When FeB (iron monoboride) (#63) (ε_[010] = +0.5%, uniaxial) is calculated with LDA, the density of states within about 0.2 eV of the Fermi energy is 0.849 states/eV per atom, the Fermi-surface average of vF is 2.360 10⁵ m/s, the spin polarization P close to the Fermi level is -58.09 %, the maximum local spin moment is 1.118 Bohr magnetons, the E_MAE (easy axis > 0) is 0.023 meV/atom and the K_MCA (> 0 for an easy axis) is 0.470 MJ/m³. Experiment gives unstrained FeB (Pnma) an ordered moment of 1.1 μB (for Fe, 4 K, magnetisation) and a magnetic anisotropy constant of 0.4 MJ/m³ (an effective constant for the orthorhombic crystal, at room temperature). When TaCu (#221) is calculated with OFR2, the density of states within about 0.2 eV of the Fermi energy is 0.438 states/eV per atom and the Fermi-surface average of vF is 3.365 10⁵ m/s.